First-principles data

Ag2ZnCl4 in Fmm2, #42 by PBEsol -> density ρ 3.811 g cm⁻³, mean nearest-neighbor separation 2.345 Å
Pt2Al in Pmma, #51, biaxially strained by -3% in the (100) plane, cell otherwise fixed by r²SCAN -> mean nearest-neighbor separation 2.556 Å, shortest Al–neighbor distance in the first coordination shell 2.464 Å, maximum distance from Al to its first-shell neighbors 2.949 Å
Na3Ba3P2Bi in P-62m, #189, at 3 GPa by r²SCAN -> average electron effective mass 0.32 m₀
TiVO3 in R3c by vdW-DF2 -> formation energy -2.98 eV/atom
Sb2Te3 in P-3m1, #164 by M05-2X -> computed bandgap 2.41 eV; vs experiment: Sb2Te3 (phase not stated): band gap = 0.3 eV (approximate value, p-type)
Nb2Ta5 in R-3m, #166, in the unit cell of Nb2W5 by r²SCAN -> mean nearest-neighbor separation 2.759 Å, average distance from the Ta site to its 8 nearest neighbors 2.777 Å
K2TeBrCl5 in I4mm, #107, +2.4% axial strain in the [100] direction by PBEsol -> E_strain 0.434 meV atom⁻¹, applied uniaxial stress (σ > 0 for tension) 0.373 GPa
Mg5Ag6Cd in Immm, #71 by HISS -> average volume per atom 18.5 Å^3/atom
Ag2MnSiS4 in I-42m, #121, parallel spin alignment by HSE06 -> magnetic moment 0.62 Bohr magnetons per atom
Mn4CoGe in Cmmm, #65 by HSE06 (remark: doubtful) -> formation energy -0.07 eV/atom
C6H6N2O2Te in P-1, +2% biaxial strain in the (001) plane, other dimensions held by rVV10 -> reciprocal of the direction-averaged inverse hole effective mass 2.430 m₀, E_strain 0.857 meV atom⁻¹, average in-plane stress (tensile positive) 0.556 GPa
C6H28N6S6Ge2 in P-1, #2 by r²SCAN (remark: without LO-TO splitting) -> top zone-centre optical mode 3429 cm⁻¹
NaCaPbNbO6 in F-43m, #216 by r²SCAN -> formation energy -2.24 eV/atom
HfTiCu3 in P4mm, #99 by PBEsol+DMFT -> max. long-lived d moment (PM state) 0.355 Bohr magnetons, instantaneous d-shell moment (maximum over sites) 1.692 Bohr magnetons, quasiparticle mass renormalization 1.234
Sc6WO12 in R-3, -2% uniaxial strain along [1-100] by r²SCAN (remark: doubtful) -> average electron effective mass 4.07 m₀
AgF2 in Immm, +3% biaxial strain in the (010) plane by vdW-DF-cx -> average volume per atom 14.2 Å^3/atom; vs experiment: unstrained AgF2 (Pbca): volume = 13.59 Å³/atom (diffraction)
In3Al2BAs6 in P3m1, #156 by r²SCAN -> computed bandgap 0.00 eV
LaGaAsBi in C2221, #20, at 1.5 GPa by r²SCAN -> DOS near EF (about ±0.2 eV) 0.076 states/eV per atom
ordered Ga0.5Al0.5As0.75Sb0.25 in P3m1, #156 by rSCAN -> average electron effective mass 0.09 m₀
RbGdSeS in P2/m by HSE06 -> formation energy -1.96 eV/atom
TiMnCo4 in F-43m, +3% biaxial strain in the (001) plane by MACE-MPA-0 (machine-learned potential) -> average volume per atom 12.7 Å^3/atom
MgHgCdSe3 in P3m1, #156 by PBEsol (remark: doubtful: the gap is so narrow that the bands may be inverted) -> reciprocal of the direction-averaged inverse hole effective mass 0.111 m₀
KMgCl3 in Pm-3m, #221 by HSE03 -> computed smallest direct gap 5.994 eV
ZrMo2 in Fd-3m, #227, in the unit cell of ZrCo2 by PBEsol -> DOS near EF (about ±0.2 eV) 0.650 states/eV per atom